HSE06 run on Ga2B3N5 (Cm), Sn substituting for Ga (site 1 of 2), 1 in 6 finished: calculated largest gap near EF = 3.052 eV, calculated HOMO-LUMO gap = 0.000 eV
HSE06 run on O₈Ta₂Zn₃ (C2/c), scandium replacing zinc (site 2 of 2), 1 of 6 replaced finished: calculated largest gap near EF = 3.958 eV, calculated HOMO-LUMO gap = 1.151 eV, total magnetization of the cell = 1 Bohr magnetons [experiment: undoped O8Ta2Zn3 (C2/c): band gap = 4.5 eV (powder, UV-Vis diffuse reflectance)]